First-principles data

In2Al2NAs3 (P-4m2, no. 115) / TM / average volume per atom: 21.8 Å³/atom
LaTlSeTe (R3m, no. 160) / DFT (r2SCAN) / average volume per atom: 35.3 Å³/atom
Cu4AlGa3Te8 (P1, no. 1) / PET-OMAD-S+D3(BJ) (machine-learned potential) / average volume per atom: 25.1 Å³/atom
Ac2CrAlO6 (P4/mmm, no. 123) / r²SCAN+rVV10 (remark: not the ground state) / average volume per atom: 11.8 Å³/atom
Ba2LaCoO6 (Fm-3m, no. 225) / DFT (r2SCAN) / average volume per atom: 14.6 Å³/atom
Cs4Se2TeS3 (P1, no. 1), P1 ordering, 75% unlike pairs / hybrid DFT (HSE06) / average volume per atom: 39.5 Å³/atom
dibarium stannate (Fddd, no. 70) / r²SCAN+D3(BJ) / average volume per atom: 20.0 Å³/atom [measured: Ba2SnO4 (I4/mmm): volume 16.17 Å³/atom (diffraction)]
Tl2GeTe (I-42d, no. 122) / PET-OMat-S (machine-learned potential) / average volume per atom: 36.9 Å³/atom
bismuth triselenide (R-3m, no. 166) / DFT (r2SCAN) / average volume per atom: 27.6 Å³/atom [measured: volume 28.38 Å³/atom (diffraction)]
SnGeSi4N8 (I-4, no. 82) / BEEF-vdW / average volume per atom: 10.9 Å³/atom
calcium squarate (I4_1/amd, no. 141), uniaxially strained by -1.6% along [100] / DFT-PBEsol / average volume per atom: 13.3 Å³/atom
PtPdAuGa (P4mm, no. 99) / r²SCAN+SOC / average volume per atom: 15.3 Å³/atom